Simulation summary

Measurements on K2S2O5 (P21/m) find a volume of 17.50 Å³/atom (diffraction). When K2S2O5 (P21/m) is calculated with r2SCAN+rVV10, the average volume per atom is 16.9 Å³ per atom.
We ran hybrid DFT (HSE06) on rhombohedral YInSe₂ (No. 166) and found that its computed E_g is 1.27 eV.